DFT results

We ran r²SCAN on NaSrAs (P-62m) and found that its ε_inf is 7.28.
When BaPd2H3 (Cmmm) is calculated with r²SCAN, the net magnetic moment μ is 0.00 Bohr magnetons per atom.
We ran r2SCAN+rVV10 on orthorhombic thallium(I) iodide and found that its crystallographic density Dx is 7.20 g/cm³, its E_hull (compound itself excluded from the hull) is -172 meV atom⁻¹ and its E_coh is 2.63 eV atom⁻¹. As measured, it has a density of 7.1 g/cm³ (yellow rhombic) and a cohesive energy of 425 kJ/mol, or 2.2 eV per atom (heats of formation).
When HfSnS3 (Pnma) is calculated with r2SCAN+rVV10, the E_form is -1.30 eV atom⁻¹.
When Ba2Bi3 (Immm) is calculated with r2SCAN+rVV10, quasi-harmonic to first order, the r2SCAN-calculated average linear thermal expansivity at T = 300 K is 20.6 10⁻⁶/K, the mode-averaged Grüneisen parameter at 300 K calculated with the r²SCAN functional is 2.09 and the αV BT (300 K, r²SCAN) is 2.24 MPa/K.
We ran r2SCAN+rVV10 on CsBeH3 (Pnma) and found that its net magnetic moment μ is 0.00 Bohr magnetons per atom.
When Ra2Ba2P2O (I4/mmm) is calculated with an independent-particle absorption spectrum (r2SCAN, shifted to r2SCAN+rVV10's gap), the calculated blueshift of the optical absorption onset from the electronic band gap is 0.07 eV.
We ran r2SCAN+rVV10 on K3WO3F3 (R3) and found that its net magnetic moment μ is 0.00 Bohr magnetons per atom.
When PdSe2 (P21/c) is calculated with r2SCAN+rVV10, the cell volume per atom is 21.9 Å^3/atom. In the lab, PdSe2 (Pbca) shows a volume of 21.20 Å³/atom (diffraction).
We ran r2SCAN+rVV10 on MoRe2Se4 (P-1) and found that its crystallographic density Dx is 8.81 g/cm³, its E_hull (compound itself excluded from the hull) is -35 meV atom⁻¹ and its E_coh is 5.24 eV atom⁻¹.
We ran r2SCAN+rVV10 on NaN3 (R-3m) and found that its crystallographic density Dx is 1.93 g/cm³, its E_hull (compound itself excluded from the hull) is -12 meV atom⁻¹ and its E_coh is 4.05 eV atom⁻¹. Measurements on it find a density of 1.846 g/cm³ (hexagonal, 293 K).
When ThOs2Ge2 (I4/mmm) is calculated with r²SCAN, the E_form is -0.49 eV atom⁻¹.